First-principles data

DFT (r2SCAN) predicts that Y$_{4}$Rh$_{4}$Pb$_{3}$Si in I4mm, No. 107 has a mean atomic volume of 22.2 Å^3/atom. PET-MAD-S 1.6 (machine-learned potential) gives HfSiC$_{2}$ in P6$_{3}$mc, No. 186 (under 10 GPa) a mean atomic volume of 12.4 Å^3/atom. DFT (PBEsol) gives CaMg$_{2}$P$_{2}$ in P$\bar{3}$m1, No. 164 a mean atomic volume of 21.1 Å^3/atom. DFT (r2SCAN) gives thortveitite-type scandium disilicate a mean atomic volume of 11.5 Å^3/atom. In the lab, it shows a volume of 11.47 Å³/atom (diffraction). DFT (r2SCAN) predicts that KLiSO$_{4}$ (lithium potassium sulfate) in F$\bar{4}$3m, No. 216 has a mean atomic volume of 15.8 Å^3/atom. As measured, KLiSO4 (P63) has a volume of 14.12 Å³/atom (diffraction). DFT (r2SCAN) gives HfZrCo2Zn in Imm2 (+0.75% uniaxial strain along [010]) a mean atomic volume of 15.5 Å^3/atom. rVV10 gives In$_{2}$GaAl$_{3}$Se$_{3}$S$_{3}$ in P31m, No. 157 a mean atomic volume of 25.5 Å^3/atom. HSE12s predicts that TaV$_{2}$SiC$_{4}$ in P3m1, No. 156 (under 4.5 GPa) has a mean atomic volume of 11.3 Å^3/atom. DFT (r2SCAN) predicts that ordered Sr$_{0.5}$Ca$_{0.5}$Te in P4/mmm, No. 123 has a mean atomic volume of 35.3 Å^3/atom. DFT (r2SCAN) gives BaRuTe in P-6m2 a mean atomic volume of 29.1 Å^3/atom. BEEF-vdW predicts that MgCeCo$_{2}$P$_{2}$ in P$\bar{3}$m1, No. 164 has a mean atomic volume of 15.2 Å^3/atom. hybrid DFT (HSE06) gives Zn$_{2}$ZrTiN$_{4}$ in P2/m, No. 10 a mean atomic volume of 10.5 Å^3/atom.